How well do first-principles methods describe brown phase BaNd2CuO5?

Volume. Calculations give 14.61 Å³/atom with r2SCAN, 14.1 Å³/atom with HSE06+D3, 14.3 Å³/atom with PBEsol, 15.26 Å³/atom with revPBE, 15.08 Å³/atom with B3LYP, 14.53 Å³/atom with r2SCANh, 14.59 Å³/atom with PBE+D3, 13.88 Å³/atom with LDA, 14.56 Å³/atom with HSE06, 14.46 Å³/atom with r2SCAN+D3, 14.56 Å³/atom with PBE0, 14.46 Å³/atom with r2SCAN+U+rVV10, 15.53 Å³/atom with BLYP and 14.93 Å³/atom with PBE. Experiment gives 14.49 Å³/atom (diffraction) and 14.52 Å³/atom (diffraction).

Static dielectric constant. Calculations give 19.6 with r2SCAN+D3, with HSE06's ε∞, 23.3 with PBE+D3, 22.8 with PBEsol, 30 with revPBE, 19.2 with r2SCAN+rVV10, with HSE06's ε∞, 20.6 with r2SCAN and HSE06, 25 with B3LYP, 23.2 with revPBE+D3, 26.4 with PBE, 20.8 with r2SCAN+U, with HSE06's ε∞, 22.6 with HSE06, 20.8 with LDA, 30.5 with BLYP and 20.1 with HSEsol. Measurements give 22.1 (ceramic, microwave frequency).

Lattice constant c. Calculations give 5.891 Å with B3LYP, 5.814 Å with r2SCANh, 5.874 Å with PBE, 5.822 Å with PBE0, 5.823 Å with HSE06, 5.834 Å with r2SCAN+U, 5.824 Å with r2SCAN, 5.785 Å with PBEsol, 5.811 Å with r2SCAN+D4, 5.723 Å with LDA, 5.832 Å with PBE+D3, 5.805 Å with r2SCAN+D3, 5.802 Å with r2SCAN0 and 5.937 Å with RPBE. Measurements give 5.819 Å and 5.819 Å (diffraction).

Lattice constant a. Calculations give 6.853 Å with BLYP, 6.71 Å with PBE0, 6.711 Å with revPBE+D3, 6.607 Å with LDA, 6.709 Å with HSE06, 6.694 Å with r2SCAN+rVV10, 6.69 Å with r2SCAN0, 6.645 Å with HSEsol, 6.764 Å with PBE, 6.72 Å with r2SCAN, 6.67 Å with PBEsol, 6.634 Å with HSE06+D3, 6.718 Å with r2SCAN+U and 6.71 Å with PBE+D3. In the lab it is 6.695 Å (diffraction) and 6.703 Å.